DFT results

Calculations on GdPdSn in P-62m, hexagonal with HSE06 hybrid DFT (remark: without LO-TO splitting) yield a maximum zone-center phonon frequency (no LO-TO splitting) of 183 1/cm.

Calculations on ScCuHfSe4 in Imma, orthorhombic with MACE-MPA-0+D3(BJ) (machine-learned potential) (remark: without LO-TO splitting) yield a maximum zone-center phonon frequency (no LO-TO splitting) of 265 1/cm.

With PET-OMAD-S (machine-learned potential), we obtain for Pb5ZnSeTe5 in P3m1 (remark: without LO-TO splitting) a maximum zone-center phonon frequency (no LO-TO splitting) of 130 1/cm.

With DFT-LDA, we obtain for SrCu2SnSb2 in P-3m1, trigonal (remark: without LO-TO splitting) a maximum zone-center phonon frequency (no LO-TO splitting) of 200 1/cm.

With EAM (force field), we obtain for Ni6AgCu in C2/m, monoclinic (remark: without LO-TO splitting) a maximum zone-center phonon frequency (no LO-TO splitting) of 282 1/cm.

Calculations on Mn4Fe2GaSn in Pmmm, orthorhombic with PET-OMat-S (machine-learned potential) (remark: without LO-TO splitting) yield a maximum zone-center phonon frequency (no LO-TO splitting) of 286 1/cm.

Calculations on PdAu3Ga6 in P3m1, trigonal with MACE-MPA-0 (machine-learned potential) (remark: without LO-TO splitting) yield a maximum zone-center phonon frequency (no LO-TO splitting) of 171 1/cm.

Calculations on CaSn2S3 in P-3m1, trigonal with DFT-LDA (remark: without LO-TO splitting) yield a maximum zone-center phonon frequency (no LO-TO splitting) of 260 1/cm.

With PET-OMat-S (machine-learned potential), we obtain for Au4Zn5 in I4/mmm (remark: without LO-TO splitting) a maximum zone-center phonon frequency (no LO-TO splitting) of 145 1/cm.

With PET-OMAD-S (machine-learned potential), we obtain for Zr3Bi2As in Cmcm, orthorhombic (remark: without LO-TO splitting) a maximum zone-center phonon frequency (no LO-TO splitting) of 219 1/cm.

With PBEsol+D3(BJ)-ATM, we obtain for ZrB12 in Fm-3m, cubic (remark: without LO-TO splitting) a maximum zone-center phonon frequency (no LO-TO splitting) of 1123 1/cm. In the lab, it shows a highest zone-centre phonon of 1090 cm⁻¹ (single crystal, polarised Raman scattering).

With GGA-PBEsol, we obtain for TaTiW2Co8 in P3m1, trigonal (remark: without LO-TO splitting) a maximum zone-center phonon frequency (no LO-TO splitting) of 404 1/cm.

Calculations on C4H8I4Sn in P-421c, tetragonal (at 6 gigapascals) with rVV10 (remark: without LO-TO splitting) yield a maximum zone-center phonon frequency (no LO-TO splitting) of 3131 1/cm.

Calculations on CdHgSeTe in P4/nmm with PET-MAD-S 1.6 (machine-learned potential) (remark: without LO-TO splitting) yield a maximum zone-center phonon frequency (no LO-TO splitting) of 157 1/cm.

Calculations on WRu2Co in Pmm2, orthorhombic with SevenNet-l3i5 (machine-learned potential) (remark: without LO-TO splitting) yield a maximum zone-center phonon frequency (no LO-TO splitting) of 233 1/cm.

Calculations on MnCo3Pt2Ni2 in P-4m2, tetragonal with r2SCAN meta-GGA (remark: without LO-TO splitting) yield a maximum zone-center phonon frequency (no LO-TO splitting) of 248 1/cm.